Simulation summary

CaGa2SiPN3 (Cm)
functional: DFT-PBEsol
V/N: 13.7 Å³/atom

Ac2S2Te (P-3m1)
functional: DFT (r2SCAN)
V/N: 33.6 Å³/atom

Sn7Ge6PbSi2 (Pm)
functional: HISS
V/N: 28.0 Å³/atom

AuIn4AlSe8 (P-42m)
functional: PET-OMAD-S (machine-learned potential)
V/N: 27.1 Å³/atom

BaSrAuGe (R3m)
functional: hybrid DFT (HSE06)
V/N: 38.4 Å³/atom

SrAl4O7 (C2/c), +1% uniaxial strain along [010]
functional: DFT-PBEsol
V/N: 13.2 Å³/atom
experiment: unstrained SrAl4O7 (C2/c): volume 13.03 Å³/atom (diffraction)

Ta4N3 (I4/mmm)
functional: r2SCAN+SOC
V/N: 11.7 Å³/atom

Li2CuRh3S6 (R-3)
functional: WC
V/N: 15.2 Å³/atom

Ba2SrZr3O9 (P6_3/mmc)
functional: DFT-PBEsol
V/N: 15.0 Å³/atom

Ca2Al2In (Immm)
functional: HSEsol
V/N: 25.5 Å³/atom

Sn2ZrS2Se4 (P-3m1)
functional: rVV10
V/N: 25.8 Å³/atom

aluminum antimonide (AlSb) (F-43m)
functional: PET-OMat-S (machine-learned potential)
V/N: 30.2 Å³/atom
experiment: volume 28.86 Å³/atom (diffraction)

Mg2Y2LuIn (P-3m1), +0.75% biaxial strain in the (0001) plane
functional: hybrid DFT (HSE06)
V/N: 26.8 Å³/atom

Zr3S4Se2 (P31m)
functional: vdW-DF3-opt1
V/N: 23.0 Å³/atom

Lu2C3N6 (R-3c), +1.6% uniaxial strain along [1-100]
functional: DFT-PBEsol
V/N: 15.1 Å³/atom
experiment: unstrained Lu2C3N6 (R-3c): volume 15.13 Å³/atom (293 K, diffraction)

ScGaAl2N4 (P-42m)
functional: DFT-PBEsol
V/N: 11.6 Å³/atom